Computed values

Task: estimate the GGA-PBEsol result for Mg2Zr2CoPdIn2 [P-4m2].
Answer: reflectance at 589 nm 52.42 %, real refractive index (589 nm) 3.136, imaginary refractive index (589 nm) 3.042, real refractive index (193 nm) 1.350 and imaginary refractive index (193 nm) 2.342

Task: estimate the mBEEF result for VMo2Si3C6 [P3m1].
Answer: computed band-gap energy 0.00 eV

Task: estimate the BEEF-vdW result for La₂Cu₂Se₅ [P4₂/m].
Answer: volume 26.1 Å³/atom

Task: estimate the HSE result for 2H-CuAlO₂ [P6₃/mmc] (+2.4% uniaxial deformation along [112̄0]).
Answer: computed direct gap Eg,dir 3.979 eV, energy relative to the unstrained structure 4.655 meV/atom and uniaxial normal stress (compression negative) 6.236 GPa

Task: estimate the GGA-PBEsol result for RbK3I4 [Cmmm].
Answer: S-wave velocity of the polycrystalline material 1.329 km/s and ΘD (elastic) 124.5 K

Task: estimate the HSE06+BSE result for Li₂TaBiO₆ [R3] (+4.5% shear, axes [0001] and [112̄0]).
Answer: EB of the lowest-lying direct exciton 0.454 eV, reflectance at 589 nm 19.18 % and real refractive index (589 nm) 2.559

Q: What does GGA-PBEsol give for ZnTaNi₂ [P4/mmm]?
A: The elastic stiffness constant C13 is 168.6 GPa, the elastic stiffness constant C33 is 234.4 GPa, the elastic stiffness constant C44 is 125.8 GPa, the Poisson's ratio νH in the Hill approximation is 0.332, the aggregate compressional wave velocity VP is 4.960 km/s and the S-wave velocity of the polycrystalline material is 2.487 km/s.

Q: What does r2SCAN+D3(BJ) give for VZr₂Pt₂S₁₀ [P3̄m1]?
A: The volume is 20.0 Å³/atom.

Q: What does r²SCAN give for Ge₃Sn₂Se₂Te₃ [C2/m]?
A: The min. optical phonon freq. at Γ (imag. as negative) is -96.69 cm^-1.

Q: What does BEEF-vdW give for Kr [Fm-3m] (at 2 GPa)?
A: The volume is 40.6 Å³/atom.

Task: estimate the GGA-PBEsol result for rutile TiO₂.
Answer: volume 10.4 Å³/atom
Experiment gives TiO2 (P42/mnm) a volume of 10.39 Å³/atom (diffraction).

Q: What does GW (G₀W₀@HSE06) give for Sr₂PbS₃ [Immm]?
A: The computed band-gap energy is 3.24 eV.

Task: estimate the PET-OMAD-S (machine-learned potential) result for CaTiIrAl [P4₂22].
Answer: GH 31.64 GPa, Young's modulus (Voigt–Reuss–Hill average) 86.81 GPa, highest zone-center phonon frequency of the computed cell 364.4 cm^-1, energy relative to the ordered F4̄3m structure 63.74 meV/atom, Poisson's ratio νH in the Hill approximation 0.372 and aggregate compressional wave velocity VP 4.508 km/s

Q: What does OFR2 give for TiFeCoSi [P4₂22]?
A: The net magnetic moment μ is 0.24 μB/atom.
As measured, TiFeCoSi (F-43m) has a saturation moment per atom of 0.3108 μB (magnetometry).

Q: What does GGA-PBEsol give for Mg₂Zn₂SiGeO₈ [Cm] (under an applied pressure of 16 GPa)?
A: The unit cell dimension a is 10.15 Å, the cell length b is 5.695 Å, the cell length c is 6.115 Å, the mass density is 4.945 g cm⁻³, the average distance from each atom to its closest neighbor is 1.771 Å and the smallest first-neighbour distance of magnesium is 1.870 Å.

Q: What does rVV10 give for C₁₈Br₆ [Fdd2]?
A: The volume is 19.1 Å³/atom.
In the lab, it shows a volume of 19.28 Å³/atom (150 K, diffraction).

Q: What does HISS give for PuGe₃ [Pm3̄m] (remark: not the ground state)?
A: The computed band-gap energy is 0.00 eV.

Task: estimate the HSE result for Au4AlGa3Te8 [P1] (on the lattice of Ag4AlGa3Te8).
Answer: computed band-gap energy 0.99 eV

Q: What does PET-OMat-S (machine-learned potential) give for KYO₂ [P6₃/mmc] (under an applied pressure of 10 GPa)?
A: The elastic stiffness constant C44 is 46.52 GPa, the Poisson's ratio νH in the Hill approximation is 0.283, the aggregate compressional wave velocity VP is 6.784 km/s, the S-wave velocity of the polycrystalline material is 3.734 km/s and the ΘD (elastic) is 504.7 K.

Q: What does r²SCAN give for In2Sn7 [P-31m] (+1% biaxial strain in the (0001) plane) (remark: doubtful)?
A: The energy relative to the unstrained structure is 2.051 meV/atom.

Task: estimate the HSE result for CsKP₃ [Fmmm].
Answer: computed direct gap Eg,dir 1.383 eV

Q: What does MS0 give for Ce₂GaAl₄Si [Amm2]?
A: The density of electronic states g(E) within roughly 0.2 eV on either side of the Fermi level is 1.172 states/eV per atom.

Q: What does GGA-PBEsol give for Sb2SO5 [Cm] (at 5 GPa) (remark: doubtful: it relaxed to a cell whose proportions differ from the given one's by over 8%)?
A: The computed direct gap Eg,dir is 2.848 eV.

Q: What does LDA give for W₃Mo₂Ru₃ [Pm] (under an applied pressure of 5 GPa)?
A: The density of electronic states g(E) within roughly 0.2 eV on either side of the Fermi level is 0.997 states/eV per atom.

Q: What does r²SCAN give for MgC₂ [P4₂/mnm] ((001) in-plane biaxial strain of +0.8%)?
A: The median energy of optical excitations is 7.110 eV, the energy relative to the unstrained structure is 1.088 meV/atom and the mean in-plane stress σ∥ (positive = tensile) is 1.753 GPa.

Q: What does LC-ωPBE give for K₄LiCuAsSb [Cm]?
A: The computed direct gap Eg,dir is 6.300 eV.

Q: What does r²SCAN give for Ba4PtSeI2 [P2/m] (on the lattice of Ba4PtSI2)?
A: The computed band-gap energy is 0.00 eV.

Task: estimate the r²SCAN result for PtNi₇Si₈ [Cm].
Answer: average distance from the Pt site to its 10 nearest neighbors 2.554 Å

Q: What does r²SCAN give for Pd₃Ni₁₃ [P6̄m2] (under an applied pressure of 2.5 GPa)?
A: The net magnetic moment μ is 0.69 μB/atom.

Q: What does LDA give for LiCrTe₂ [P3̄m1] (magnetic configuration: parallel)?
A: The maximum atom-resolved spin moment is 3.003 μ_B.
In experiments on LiCrTe2 (P-3m1), the ordered moment is 3.09 μB (for Cr, 1.8 K, neutron powder diffraction).

Q: What does HSE give for ordered Sn₀.₇₅Si₀.₂₅O₂ [C222]?
A: The bulk modulus B is 187 GPa.

Task: estimate the LDA result for PbVF6 [R-3m].
Answer: density of electronic states g(E) within roughly 0.2 eV on either side of the Fermi level 0.887 states/eV per atom, spin polarization near the Fermi level 100 % and maximum atom-resolved spin moment 0.924 μ_B